First-principles data

With r2SCAN+D4, we obtain for B2 HfCo an average volume per atom of 15.8 Å^3/atom. When it is measured, the volume is 15.84 Å³/atom (diffraction). Calculations on P2Se5 (space group P21/c) with DFT (PBEsol) yield a unit cell dimension a of 6.889 Å, a b of 20.023 Å, a cell length c of 5.525 Å and a β of 113.04 deg. Calculations on ZnO with DFT (LDA) yield a static εr of 9.7. Measurements on it find a static permittivity of 8.33. With DD-RSH-CAM with spin-orbit coupling, we obtain for LuN (space group Fm-3m) (at the r²SCAN equilibrium geometry) a calculated smallest direct gap of 1.38 eV. Experimentally, LuN (Fm-3m) has a smallest direct gap of 1.6 eV (optical interband edge). With revPBE, we obtain for Ruddlesden-Popper Ba3Zr2S7 (space group P42/mnm) an average volume per atom of 27.7 Å^3/atom. When it is measured, the volume is 26.32 Å³/atom (153 K, diffraction). With revTPSS, we obtain for RbSc(SeO3)2 (space group P63mc) an average volume per atom of 17.3 Å^3/atom. In the lab, it shows a volume of 16.57 Å³/atom (298 K, diffraction). With r2SCANh, we obtain for Cr5Ge3 (space group I4/mcm) an average volume per atom of 15.4 Å^3/atom. With rev-vdW-DF2, we obtain for rock-salt NbC an average volume per atom of 11.2 Å^3/atom. When it is measured, the volume is 11.16 Å³/atom (diffraction).